DFT results

1. Ru$_2$MnSn in Cmcm: r2SCAN meta-GGA largest site-resolved magnetic moment 3.62 μ_B, saturation magnetic polarisation J$_s$ 0.00 T, unsigned degree of spin polarisation at E$_F$ 0.00 %, ferromagnetic stabilization energy relative to the lowest competing magnetic order -29 meV per magnetic atom; vs measured: Ru2MnSn (Fm-3m): ordered moment 3.4 μB (for Mn, 15 K, neutron powder diffraction)
2. Co$_2$Ni$_3$Zn$_2$Ga$_2$Ge$_2$ in Immm: r2SCAN meta-GGA largest site-resolved magnetic moment 1.31 μ_B, saturation magnetic polarisation J$_s$ 0.00 T, unsigned degree of spin polarisation at E$_F$ 0.00 %, ferromagnetic stabilization energy relative to the lowest competing magnetic order -23 meV per magnetic atom
3. CsCo$_3$O$_6$ in P6$_3$/mcm: r2SCAN meta-GGA largest site-resolved magnetic moment 0.79 μ_B, saturation magnetic polarisation J$_s$ 0.00 T, ferromagnetic stabilization energy relative to the lowest competing magnetic order -29 meV per magnetic atom
4. MnFeCo in P2$_1$/m: r2SCAN meta-GGA largest site-resolved magnetic moment 3.47 μ_B, saturation magnetic polarisation J$_s$ 2.57 T, unsigned degree of spin polarisation at E$_F$ 36 %, ferromagnetic stabilization energy relative to the lowest competing magnetic order 14 meV per magnetic atom
5. LiMnScWO6 in R3: r2SCAN meta-GGA largest site-resolved magnetic moment 4.03 μ_B, saturation magnetic polarisation J$_s$ 0.00 T, ferromagnetic stabilization energy relative to the lowest competing magnetic order -19 meV per magnetic atom
6. FeGe$_2$ in I4/mcm: r2SCAN meta-GGA largest site-resolved magnetic moment 2.08 μ_B, saturation magnetic polarisation J$_s$ 0.00 T, unsigned degree of spin polarisation at E$_F$ 0.00 %, ferromagnetic stabilization energy relative to the lowest competing magnetic order -68 meV per magnetic atom; vs measured: ordered moment 1.2 μB (for Fe)
7. Mg2Ni3Pt in Cmcm: r2SCAN meta-GGA (remark: the magnetic order is undecided) largest site-resolved magnetic moment 0.67 μ_B, saturation magnetic polarisation J$_s$ 0.23 T, unsigned degree of spin polarisation at E$_F$ 48 %, ferromagnetic stabilization energy relative to the lowest competing magnetic order 2 meV per magnetic atom
8. CoOs2Au2Al4 in I4/mmm: r2SCAN meta-GGA largest site-resolved magnetic moment 0.87 μ_B, saturation magnetic polarisation J$_s$ 0.00 T, unsigned degree of spin polarisation at E$_F$ 0.00 %, ferromagnetic stabilization energy relative to the lowest competing magnetic order -11 meV per magnetic atom
9. AgTiTa6S14 in P63/m, No. 176: r2SCAN meta-GGA largest site-resolved magnetic moment 0.45 μ_B, saturation magnetic polarisation J$_s$ 0.00 T, unsigned degree of spin polarisation at E$_F$ 0.00 %, ferromagnetic stabilization energy relative to the lowest competing magnetic order -11 meV per magnetic atom
10. Pb$_8$Fe$_2$O$_{11}$ in P4/nnc: r2SCAN meta-GGA largest site-resolved magnetic moment 3.65 μ_B, saturation magnetic polarisation J$_s$ 0.00 T, ferromagnetic stabilization energy relative to the lowest competing magnetic order -149 meV per magnetic atom
11. Ni$_8$GaAl in P4/mmm: r2SCAN meta-GGA largest site-resolved magnetic moment 0.96 μ_B, saturation magnetic polarisation J$_s$ 0.38 T, unsigned degree of spin polarisation at E$_F$ 66 %, ferromagnetic stabilization energy relative to the lowest competing magnetic order 26 meV per magnetic atom
12. Zr$_4$Mn$_3$Fe$_3$Co$_2$ in P-6m2: r2SCAN meta-GGA largest site-resolved magnetic moment 3.15 μ_B, saturation magnetic polarisation J$_s$ 0.97 T, unsigned degree of spin polarisation at E$_F$ 20 %, ferromagnetic stabilization energy relative to the lowest competing magnetic order 29.7 meV per magnetic atom
13. Ta$_3$Ru$_4$In$_2$ in I4/mmm: r2SCAN meta-GGA (remark: the magnetic order is undecided) largest site-resolved magnetic moment 0.11 μ_B, saturation magnetic polarisation J$_s$ 0.01 T, unsigned degree of spin polarisation at E$_F$ 6 %, ferromagnetic stabilization energy relative to the lowest competing magnetic order -2 meV per magnetic atom
14. Ca5P3 in P63/mcm: r²SCAN+rVV10 (remark: the magnetic order is undecided) largest site-resolved magnetic moment 0.06 μ_B, saturation magnetic polarisation J$_s$ 0.06 T, unsigned degree of spin polarisation at E$_F$ 6 %
15. SrLaAlVO$_6$ in I-4m2: r²SCAN+U largest site-resolved magnetic moment 0.76 μ_B, saturation magnetic polarisation J$_s$ 0.00 T, ferromagnetic stabilization energy relative to the lowest competing magnetic order -8.8 meV per magnetic atom
16. V$_{13}$S$_{24}$ in C2/m: r2SCAN meta-GGA largest site-resolved magnetic moment 1.87 μ_B, saturation magnetic polarisation J$_s$ 0.30 T, unsigned degree of spin polarisation at E$_F$ 100 %, ferromagnetic stabilization energy relative to the lowest competing magnetic order 6 meV per magnetic atom
17. Bi13O20 in I23: r2SCAN meta-GGA (remark: the magnetic order is undecided) largest site-resolved magnetic moment 0.19 μ_B, saturation magnetic polarisation J$_s$ 0.02 T, ferromagnetic stabilization energy relative to the lowest competing magnetic order 0.0 meV per magnetic atom
18. ZrNi$_5$ in P6/mmm: r2SCAN meta-GGA largest site-resolved magnetic moment 0.44 μ_B, saturation magnetic polarisation J$_s$ 0.24 T, unsigned degree of spin polarisation at E$_F$ 49 %, ferromagnetic stabilization energy relative to the lowest competing magnetic order 14 meV per magnetic atom
19. MoSi$_{62}$N in R3m: r2SCAN meta-GGA largest site-resolved magnetic moment 1.38 μ_B, saturation magnetic polarisation J$_s$ 0.00 T, ferromagnetic stabilization energy relative to the lowest competing magnetic order -4 meV per magnetic atom
20. V$_2$CuGa$_4$ in P4/mbm: r2SCAN meta-GGA largest site-resolved magnetic moment 1.59 μ_B, saturation magnetic polarisation J$_s$ 0.00 T, unsigned degree of spin polarisation at E$_F$ 0.00 %, ferromagnetic stabilization energy relative to the lowest competing magnetic order -120 meV per magnetic atom
21. CsBa$_6$Zr$_7$O$_{21}$ in P6$_3$/mmc: r2SCAN meta-GGA (remark: the magnetic order is undecided) largest site-resolved magnetic moment 0.30 μ_B, saturation magnetic polarisation J$_s$ 0.02 T, unsigned degree of spin polarisation at E$_F$ 87 %
22. PdHf3V8O24 in P-1: HSE06 hybrid DFT largest site-resolved magnetic moment 0.71 μ_B, saturation magnetic polarisation J$_s$ 0.00 T, ferromagnetic stabilization energy relative to the lowest competing magnetic order -3.2 meV per magnetic atom
23. LiMgMnIn$_{12}$Ga$_2$As$_{16}$ in Fmm2: r²SCAN+rVV10 (remark: the magnetic order is undecided) largest site-resolved magnetic moment 4.01 μ_B, saturation magnetic polarisation J$_s$ 0.05 T, unsigned degree of spin polarisation at E$_F$ 69 %
24. Mn$_{16}$TeSe$_{15}$ in I-43m: HSE06 hybrid DFT largest site-resolved magnetic moment 4.40 μ_B, saturation magnetic polarisation J$_s$ 0.00 T, ferromagnetic stabilization energy relative to the lowest competing magnetic order -89 meV per magnetic atom